{"formula": "ZrSiO4", "sg": "I41/amd", "xc": "PBEsol-1/2", "difference between the minimum direct gap and the fundamental gap in PBEsol-1/2 [eV]": 0.27}
{"formula": "Zn2SnS4", "sg": "I-42m, tetragonal", "xc": "r2SCANh", "total magnetic moment per atom [μ_B/atom]": 0.0}
{"formula": "Zr5In4Al", "sg": "P4/m", "xc": "r2SCAN, for the best-conducting or the mean polarisation", "remark": "above a zero of ε1 at 1.23 eV that is too damped to count", "ħω_p of the lowest plasmon (most conductive polarisation or polarisation average) [eV]": 14.52}
{"formula": "AgV2O6", "sg": "P-1, triclinic", "xc": "r2SCAN", "incompressibility [GPa]": 98}
{"formula": "Sc3SiS2 (010) surface", "sg": "Immm, orthorhombic", "xc": "PBEsol", "work function φ [eV]": 3.4}
{"formula": "Na2Ba3", "sg": "I4/mmm, tetragonal", "xc": "r2SCAN+rVV10", "modulus of rigidity [GPa]": 5, "elastic modulus [GPa]": 12}
{"formula": "ScPd", "sg": "Pm-3m", "xc": "a learned potential, quasi-harmonic to first order, on a structure that the potential relaxed and DFT didn't", "α_c (300 K, MLIP) [ppm/K]": 12.2}
{"formula": "CuAl2-type Zr2Ni (101) surface", "case": "without spin polarization", "xc": "r2SCAN", "E_surf [J m-2]": 1.9}
{"formula": "PbGa2O4", "sg": "Ama2", "xc": "HSE06", "cell volume per atom [Å³/atom]": 15, "lab value": "volume 15.07 Å³/atom (diffraction)"}
{"formula": "Pb3Cu6ZnFe2S12", "sg": "I-4", "xc": "HSE06", "theoretical E_g [eV]": 0.0}
{"formula": "Au2O3", "sg": "Fdd2, orthorhombic", "xc": "HSE06", "theoretical E_g (direct) [eV]": 2.82}
{"formula": "AlCrW2O8", "sg": "Cm, monoclinic", "case": "temperature: 300", "xc": "Boltzmann equation in the hybrid HSE06", "remark": "without scattering by spins", "average lattice thermal conductivity at 300 K from the Boltzmann transport equation (HSE06) [W m⁻¹ K⁻¹]": 31.57, "smallest principal value of the HSE06 BTE lattice thermal conductivity tensor at 300 K [W m⁻¹ K⁻¹]": 19.20, "ratio of maximum to minimum directional lattice thermal conductivity at 300 K from the Boltzmann transport equation with HSE06": 2.41}